Simulation summary

Crystal & Space group & Case & Method & Remark & Result & observed \\
\hline
AlCu$_5$O$_4$ & #2 & - & r2SCAN & - & mass density 6.48 g cm⁻³; energy above the convex hull of competing phases 68 meV per atom; cohesive energy E$_c$ 4.60 eV per atom; density of states at the Fermi level 0.12 per eV per atom & - \\
CaMgO$_5$Rh$_2$ & #58 & - & r2SCAN & - & heat of formation -1.92 eV per atom & - \\
Mo5Si2 & I-4m2 & - & r2SCAN & - & mass density 8.80 g cm⁻³; energy above the convex hull of competing phases 63 meV per atom; cohesive energy E$_c$ 5.64 eV per atom; density of states at the Fermi level 0.46 per eV per atom & - \\
MoO$_4$Sb & #33 & - & r2SCAN+U & - & heat of formation -1.78 eV per atom & - \\
B$_4$Co$_{11}$Ho$_3$ & #191 & - & r2SCAN & 4f moments left out; the magnetic order is undecided & highest magnetic moment on any atom 1.97 Bohr magnetons; μ_0M_s 0.60 T; modulus of the electron spin polarization P(E$_F$) 51 %; FM stabilisation energy against the most favourable competing order 3 meV per magnetic atom & B4Co11Ho3 (phase not stated): saturation moment per atom = 0.7656 μB (4.2 K, at 8 T) \\
LaNa$_{14}$O$_{20}$Si$_4$Tc & #82 & - & r2SCAN & - & theoretical bandgap energy 1.07 eV & - \\
NaScTe$_2$ & #166 & - & r2SCAN+rVV10 & - & heat of formation -1.41 eV per atom & - \\
ordered In$_{0.5}$Ga$_{0.5}$O & #38 & - & r2SCAN & - & average volume per atom 14.8 Å3/atom & - \\
GaLaO$_6$W & #33 & - & r2SCAN & - & average volume per atom 12.3 Å3/atom & - \\
Mo$_2$O$_3$ (dimolybdenum trioxide) & #167 & - & r2SCAN & - & modulus of rigidity 169 GPa; elastic modulus 426 GPa & - \\
As$_2$O$_5$Zr & #60 & - & r2SCAN+rVV10 & - & mass density 4.68 g cm⁻³; energy above the convex hull of competing phases 72 meV per atom; cohesive energy E$_c$ 5.46 eV per atom & - \\
PAt3O4 & Fdd2 & - & r2SCAN+rVV10 & - & total magnetic moment per atom 0.00 μB per atom & - \\
HfV2O5 & Cmcm & - & r2SCAN+U & - & heat of formation -3.00 eV per atom & - \\
La$_2$S$_3$ (lanthanum(III) sulfide) & #115 & nonmagnetic calculation & r2SCAN+rVV10 & - & theoretical bandgap energy 0.91 eV & La2S3 (phase not stated): band gap = 2.7 eV \\
IrO$_5$Sc$_2$ & #8 & - & HSE06 & - & theoretical bandgap energy 1.61 eV & - \\
U3Si & Immm & no spin & r2SCAN & - & average volume per atom 18.7 Å3/atom & U3Si (Pm-3m): volume = 20.52 Å³/atom (diffraction) \\